First-principles data

Crystal & Space group & Case & Method & Result & lab value \\
\hline
ZrTi2NiSi4 & Pm & W-on-Ti substitution (4-fold site), doped with 25% tungsten & r2SCAN & N(E) within ~0.4 eV of E_F 0.482 states/eV per atom & - \\
Lu2O3 & R-3c & - & MACE-MPA-0 (machine-learned potential) & mean atomic volume 13.6 A^3/atom & Lu2O3 (I213): volume = 13.94 Å³/atom (diffraction) \\
BiSb3Se4Te2 & Cm & sheet, 2 layers & PBEsol+D3(BJ) & E_vac − E_VBM 5.49 eV & - \\
NaLuRuH6 & F-43m & neutral vacant Lu site, 36 atoms/cell & MS-PBEl & cell spin magnetic moment 3 μB; maximum site-projected spin moment 0.615 μB & - \\